Computed values

Formula & Symmetry & measured & Theory & Computed bandgap energy [eV] \\
\hline
Sb₃AsO₆ & P-1 & - & DD-RSH-CAM with spin-orbit coupling & 4.8 \\
lithium hafnium phosphide Li₂HfP₂ & P-3m1 & - & r2SCAN & 0.0 \\
FePS & P2₁/c & band gap = 0.25 eV (arsenopyrite type, ceramic, thermal gap, from resistivity above 500 K, resistivity vs temperature) & r2SCAN & 0.7 \\
Re3Se4Cl & P-1 & optical gap = 1.48 eV (indirect, exfoliated multilayer flakes) & HSE06 & 1.7 \\
cesium calcium iodide CsCaI₃ & Pm-3m & - & HSE06 & 4.8 \\
cubic GeTe & Fm-3m & GeTe (distorted rock salt, R3m): band gap = 0.6 eV & r2SCAN+D4 & 0.1 \\
PbPdSi(P₂O₇)₂ & P2₁/m & - & HSE06 & 4.0 \\
NaAgTa2O6 & R3 & - & an optimally tuned hybrid with spin-orbit coupling & 4.8 \\
calcium scandium tantalum nitride CaScTaN₃ & P3m1 & - & r2SCAN+rVV10 & 0.0 \\
Rb₃Mg₃H₂F₇ & Pmmm & - & r2SCAN+rVV10 & 6.3 \\
CdAlSbTe & R3m & - & DD-r2SCANH with spin-orbit coupling & 1.7 \\
GaGeSe & R-3m & - & HSE06 with spin-orbit coupling & 1.0 \\